Simulation summary

At the r2SCAN+U level, orthorhombic F8Mn3O2Rb3 (space group Amm2, no. 38) shows an E_form of -2.70 eV/atom.
At the r2SCAN+rVV10 level, hexagonal CaAuSb (calcium gold antimonide) (space group P6_3mc, no. 186) shows an E_form of -0.91 eV/atom.
At the r2SCAN meta-GGA level, monoclinic RbZr4Br5 (rubidium zirconium bromide) (space group P2_1/m, no. 11) shows a volume per atom of 30.4 Å³ per atom.
At the r2SCANh level, tetragonal Li5NbO5 (lithium niobium oxide) (space group I-4, no. 82) shows an E_form of -2.42 eV/atom.
According to r2SCAN meta-GGA, monoclinic La8TiP (lanthanum titanium phosphide) (space group C2, no. 5) has a largest atomic magnetic moment of 1.79 Bohr magnetons, a saturation magnetization of 0.00 T and an absolute spin polarisation at the Fermi level of 0.0 %.
At the r2SCAN+rVV10 level, vacancy-ordered double perovskite Rb2ZrI6 (space group Fm-3m) shows a volume per atom of 42.2 Å³ per atom.
At the r2SCAN meta-GGA level, hexagonal BrEu2N (space group P6_3/mmc, no. 194) shows a largest atomic magnetic moment of 6.65 Bohr magnetons, a saturation magnetization of 1.83 T, an absolute spin polarisation at the Fermi level of 100 % and an energetic preference for ferromagnetism over the lowest-lying alternative ordering of 5 meV per magnetic atom.
At the HSE06+D3 level, rhombohedral CaCu3As2 (calcium copper arsenide) (space group R-3m, no. 166) shows a theoretical density of 6.28 g/cc and an energy above the convex hull of competing phases of 165 meV per atom.
At the DFT (PBE) level, tetragonal intermetallic Pt4Al (space group I4/m, no. 87) shows a modulus of elasticity in shear of 42.6 GPa and a modulus of elasticity of 120 GPa.
According to r2SCAN meta-GGA, monoclinic intermetallic CoNi5Pt (space group Cm, no. 8) has an E_form of -0.04 eV/atom.
At the PBEsol+DMFT at 600 K level, cubic TiCl3 (titanium chloride) (space group Pm-3m, no. 221) (double counting: following, kelvin: 600) shows a magnetic-ion PDOS normalized to the total DOS at the poorer DMFT gap edge (0 when the gap is absent or determined by a wide band) of 0.0 %.
According to r2SCAN+D4, triclinic Cl2H3NS2 (space group P1, no. 1) has a volume per atom of 17.4 Å³ per atom.
According to DFT (PBE), CsInI4 (space group P6222) has a total magnetic moment per atom of 0.00 μB per atom.
According to r2SCAN meta-GGA, orthorhombic YOsIrB2 (yttrium osmium iridium boride) (space group Fdd2, no. 43) has an E_form of -0.72 eV/atom.
According to DFT (PBE), orthorhombic EuReMnB6 (europium rhenium manganese boride) (space group Imm2, no. 44) has a total magnetic moment per atom of 0.56 μB per atom.
At the r2SCANh level, triclinic InHfTaO6 (indium hafnium tantalum oxide) (space group P-1, no. 2) shows a total magnetic moment per atom of 0.00 μB per atom.
At the BEEF-vdW level, tetragonal LiAlO2 (lithium aluminum oxide) (space group I-42d, no. 122) (compare: structure) shows a formation energy calculated with the BEEF-vdW functional of -2.768 eV/atom, a standard deviation σ_BEEF of the formation energy E_f of 0.331 eV/atom, an uncertainty in the energy above the trial's reported lower-energy polymorph of 40 meV per atom and a proportion of the ensemble in which it is energetically favoured over the lower-lying structure from its trial report of 68 %. Measurements on LiAlO2 (P41212) find a formation enthalpy of -1188 kJ/mol (298.15 K, isoperibol solution calorimetry).
At the r2SCAN (on a learned potential's structures, which DFT didn't relax again where its forces were small, with any size correction from that potential's own relaxations) level, monoclinic C2NTi4 (space group C2/m, no. 12) (ion: Cu, by: interstitial, directions: 1) shows a diffusion barrier for interstitial Cu of 1.22 eV.
According to r2SCAN meta-GGA, orthorhombic B2Ni7P5Ta7 (space group Amm2, no. 38) has a total magnetic moment per atom of 0.00 μB per atom.
According to r2SCAN+rVV10, monoclinic FeWCl6 (iron tungsten chloride) (space group Cc, no. 9) has a largest atomic magnetic moment of 3.61 Bohr magnetons and a saturation magnetization of 0.13 T.
At the the RPA on formation and cohesion (on PBEsol's orbitals) level, cubic CsAlO2 (cesium aluminum oxide) (space group Fd-3m, no. 227) shows a RPA formation energy of -2.80 eV/atom and a RPA cohesive energy of 4.97 eV/atom.
According to r2SCAN meta-GGA, YAgS2 (space group P212121) has a volume per atom of 22.2 Å³ per atom.
At the DFT (PBEsol) level, ZnPt(CN)2 (space group Cmcm) shows a total magnetic moment per atom of 0.00 μB per atom.
According to r2SCAN+rVV10, orthorhombic Ca(OH)2·H2O (space group Pmc2_1, no. 26) has a theoretical density of 2.35 g/cc, an energy above the convex hull of competing phases of 6 meV per atom and an energy of cohesion of 4.19 eV/atom.